GGA-PBE run on monoclinic Cs2KRbS6 in Cm finished: cell volume per atom = 33.4 A^3/atom
GGA-PBEsol run on FeB-type HfSi in Pnma finished: unit-cell parameter a = 6.842 Å, b lattice parameter = 3.765 Å, lattice parameter c = 5.210 Å [experiment: a = 6.889, b = 3.772, c = 5.223 Å (diffraction, on the paper's own axes)]
GGA-PBEsol run on trigonal MgAl2Si2 in P-3m1 finished: unit-cell parameter a = 4.062 Å, lattice parameter c = 6.589 Å, mass per unit volume = 2.372 g/cm3, avg. NN distance r_NN = 2.555 Å, shortest interatomic distance = 2.487 Å [experiment: MgAl2Si2 (P-3m1): a = 4.05, c = 6.74 Å (nanostructure)]
HSE06@PBE run on stishovite (silicon(IV) oxide), (100) slab, 6.3 Å thick layer finished: electron affinity = 3.48 eV [experiment: SiO2 (amorphous): electron affinity = 0.9 eV (298 K)]
LDA run on trigonal InGaSeTe in P3m1, two-dimensional crystal, layer count 2 finished: cleavage energy = 0.16 J/m²
r²SCAN run on rhombohedral GaSc3O6 in R-3, neutral vacancy on the Sc sublattice (site 2 of 2), periodic cell with 40 atoms finished: mean radial displacement of the defect's first coordination shell (positive outward) = 0.206 Å, largest displacement of a host atom = 0.223 Å
GGA-PBE run on orthorhombic MgBe2B2O6 in Pnnm (remark: doubtful: it includes the strain energy of another functional's geometry) finished: energy of mixing ΔE_mix (reference states: Mg3B2O6 and Be3B2O6, both in space group Pnnm) = 98.43 meV atom⁻¹
GGA-PBE run on In4Al3GaP6As2 in Pm finished: average distance d_avg from Ga to the 4 nearest atoms = 2.451 Å, average distance d_avg from Al to the 4 nearest atoms = 2.442 Å
GGA-PBE run on aluminium arsenide (110), 8.1 Å thick layer finished: E_surf = 0.70 J/m²
GGA-PBE run on orthorhombic CdZn4STe4 (100) in Imm2, 6.5 Å thick layer finished: calculated smallest direct gap = 1.745 eV
r²SCAN run on beta-trisilicon tetranitride in P6_3/m (remark: doubtful: it includes the strain energy of another functional's geometry) finished: formation enthalpy = -1.33 eV/atom [experiment: formation enthalpy = -828 kJ/mol, or -1.226 eV/atom (powder, 298.15 K, fluorine combustion calorimetry)]
GGA-PBEsol run on Ru3Rh in Cmcm, (001) surface, 8.6 Å film finished: electronic density of states near the Fermi level (within about 0.2 eV) = 1.209 states/eV per atom
PW91 run on 2H-tantalum disulphide, two-dimensional crystal, layer count 4 finished: WF = 5.99 eV [experiment: TaS2 (P63/mmc): work function = 5.6 eV]
r²SCAN run on cubic In4AsP3 in P-43m finished: polycrystalline shear modulus in the Voigt-Reuss-Hill approximation = 32.92 GPa, polycrystalline Young's modulus (Hill) = 84.60 GPa, energy of mixing ΔE_mix (reference states: InAs and InP, both in space group F-43m) = 4.268 meV atom⁻¹, empirical Vickers hardness estimate = 4.970 GPa, longitudinal sound speed in the polycrystalline material = 4.714 km/s
GFN1-xTB (tight binding) run on trigonal NbMoSSe3 in P3m1, P-on-S substitution (next to 3 Nb), 1 out of 6 (remark: doubtful: it relaxed to a cell whose proportions differ from the given one's by over 8%) finished: electronic density of states near the Fermi level (within about 0.4 eV) = 0.595 states/eV per atom
PBEsol+D3 run on wurtzite InN in P63mc, O substituting for N, 1 in 18 (remark: doubtful: it includes the strain energy of another functional's geometry) finished: substitutional energy = -2.16 eV